First-principles data

BLYP run on Sr₂CaWO₆ in P2₁/c finished: E_form = -2.97 eV/atom
DFT (PBE) run on α-gallium fluoride finished: E_form = -2.58 eV/atom; vs experiment: formation enthalpy -1163 kJ/mol (hexagonal)
r2SCANh run on Sb2O5 in C2/c finished: E_form = -1.41 eV/atom; vs experiment: formation enthalpy -971.9 kJ/mol, or -1.439 eV/atom (298 K, Barin thermochemical tables)
HSE06 hybrid DFT run on rhombohedral chromium tribromide finished: E_form = -1.10 eV/atom; vs experiment: formation enthalpy -432.6 kJ/mol (298.15 K)
LAK run on gallium antimonide (GaSb) finished: E_form = -0.29 eV/atom; vs experiment: formation enthalpy -41.8 kJ/mol (298 K)
PET-OMATPES (a learned potential that was trained on r2SCAN), at its own relaxed structure and not DFT's run on beta-uranium(VI) oxide (remark: in space group P2_1/m) finished: E_form = -3.17 eV/atom; vs experiment: formation enthalpy -1225 kJ/mol (β, 298 K)
r2SCANh run on bismuth telluroiodide (BiTeI) in P3m1 finished: E_form = -0.42 eV/atom; vs experiment: formation enthalpy -82.58 kJ/mol (298 K, EMF data of Aliev and Babanly 2008)
vdW-DF3-opt2 run on gold(I) iodide (AuI) in P4₂/ncm finished: E_form = 0.00 eV/atom; vs experiment: formation enthalpy 0 eV/atom (298 K)
PET-MAD (a learned potential that was trained on r2SCAN), at its own relaxed structure and not DFT's run on Re₂Al in I4/mmm finished: E_form = -0.30 eV/atom
HSE06 hybrid DFT run on cubic strontium fluoride finished: E_form = -4.08 eV/atom; vs experiment: formation enthalpy -1233 kJ/mol, or -4.26 eV/atom (cubic)
BEEF-vdW run on ZrCl4 in P2/c finished: E_form = -1.97 eV/atom; vs experiment: formation enthalpy -980.52 kJ/mol, or -2.0325 eV/atom (polycrystal, 298.15 K, chlorination calorimetry)
revPBE run on gamma′-Ni3Al in Pm-3m finished: E_form = -0.42 eV/atom; vs experiment: formation enthalpy -37.6 kcal/mol (Cu3Au type)